Simulation summary

PbTi2SnO6 (P4/mmm) by HSE06 -> calculated minimum direct energy gap 2.295 eV
Rb6TiCrO7 (Pc) by PBE+U -> cell volume per atom 22 Å3/atom
AlNbO4 (P-4m2), at 5 GPa by HSE06@PBE -> calculated minimum direct energy gap 4.371 eV
TiSi2O6 (C222), -1.2% biaxial strain in the (100) plane by LDA -> maximum first-shell O–neighbour separation r_max 1.784 Å, relative change in the (100) interplanar spacing 1.225 %
WHfO4 (Cmmm) by PBE -> cell volume per atom 12 Å3/atom
TiN (P6_3/mmc), [11-20] axis strained by +2%, remaining dimensions unchanged by GFN1-xTB (tight binding) -> energy relative to the unstrained structure 4.537 meV per atom, stress along the uniaxial loading direction (positive for tension) 7.046 GPa
ordered ZnS0.5Se0.5 (P-4m2), +1.6% (110) biaxial strain by Stillinger-Weber (force field) -> cell volume per atom 22 Å3/atom
Sn7Si5 (C2) by PET-MAD-S 1.6 (machine-learned potential) -> Debye temperature from elastic constants 271.3 K
GeSi5C5Sn (P3m1) by LDA (remark: doubtful: it includes the strain energy of another functional's geometry) -> E_f 0.2 eV per atom
ordered Al0.625In0.125Ga0.25Sb0.25As0.75 (Pm), +1% [010] uniaxial strain by HSEsol -> calculated energy gap 1.4 eV
Cs2AgGaF6 (Fm-3m) by PET-OMAD-S (machine-learned potential) -> longitudinal wave speed c_L in a polycrystal 3.513 km/s, speed of sound (shear waves, polycrystal) 1.599 km/s, Debye temperature from elastic constants 209.8 K
WSiC2 (R3m) by PBE -> ρ_calc 8.328 g/cm^3, mean distance to the closest neighbouring atom 1.939 Å, lattice parameter along the a axis 3.109 Å, c 16.86 Å, W-site bond length averaged over the 4 nearest neighbours 2.063 Å
rocksalt GaN by PBE -> cell volume per atom 10 Å3/atom; vs measured: GaN (P63mc): volume = 11.52 Å³/atom (diffraction)
WCo2Al (P4/mmm) by r²SCAN -> E_f -0.2 eV per atom
rocksalt BN by PET-OMAD-S (machine-learned potential) -> modulus of rigidity (Hill average) 363.1 GPa, Hill Young's modulus E_H 821.8 GPa, elastic stiffness coefficient c11 582.3 GPa, elastic stiffness coefficient c12 266.9 GPa, elastic stiffness coefficient c44 627.8 GPa, ν_VRH 0.132; vs measured: BN (cubic, F-43m): shear modulus = 409 GPa (isotropic average), Poisson's ratio = 0.15; BN (hexagonal, P63/mmc): Young's modulus = 85.495 GPa (ceramic, 298 K, hot-pressed, parallel to pressing)
ordered In0.25Ga0.75Se0.5S0.5 (P3m1), at 6 GPa by PBE+D3(BJ) (remark: without LO-TO splitting) -> highest phonon wavenumber at q = 0 (without LO–TO splitting) 350 cm-1